AlAuSe2 (No. 166) was studied in r²SCAN, where its enthalpy of formation equals -0.6 eV per atom.
Within r²SCAN, GaCr3 (No. 223) is found to have an enthalpy of formation of 0.1 eV per atom. As measured, it has a formation enthalpy of -47.1 kJ/mol (give or take 0.019, by high-temperature direct synthesis calorimetry).
LiZr2Mo (P4/mmm) was studied in GGA-PBEsol (remark: doubtful: it relaxed to a cell whose proportions differ from the given one's by over 8%), where its enthalpy of formation equals 0.1 eV per atom.
Within r²SCAN, CdMg2GeO4 (No. 8) (remark: doubtful: it includes the strain energy of another functional's geometry) is found to have an enthalpy of formation of -1.8 eV per atom.
Within r²SCAN, Sn4PbO9 (No. 5) is found to have an enthalpy of formation of -1.6 eV per atom.
Within r²SCAN, TiSiC2 (No. 160) (R3m order with 12% unlike pairs) is found to have an enthalpy of formation of -0.3 eV per atom.
Within PET-OMat-S (machine-learned potential), Al8IrNiFe6 (No. 139) is found to have an enthalpy of formation of -0.5 eV per atom.
Within GGA-PBEsol, Zr2Fe2Ir4CoNi3Ga4 (Fmm2) is found to have an enthalpy of formation of -0.4 eV per atom.
Zr2WVC4 (No. 166) was studied in MACE-MPA-0 (machine-learned potential), where its enthalpy of formation equals -0.5 eV per atom.
Rb3SbO4 (No. 44) was studied in HSE, where its enthalpy of formation equals -1.5 eV per atom.
Zn3HgCd3S7 (No. 160) was studied in r²SCAN, where its enthalpy of formation equals -0.8 eV per atom.
CoPtFe5Mn (No. 38) was studied in r²SCAN (remark: doubtful: it includes the strain energy of another functional's geometry), where its enthalpy of formation equals -0.1 eV per atom.
CuPbSbTe3 (No. 11) was studied in SG4, where its enthalpy of formation equals -0.1 eV per atom.
Within AM05, HfNi4Au (F-43m) is found to have an enthalpy of formation of -0.5 eV per atom.
GaCo3C (No. 221) was studied in r2SCAN+rVV10, where its enthalpy of formation equals 0.0 eV per atom.
Within revTPSS, Sn2Al4FeSc2 (No. 139) is found to have an enthalpy of formation of -0.5 eV per atom.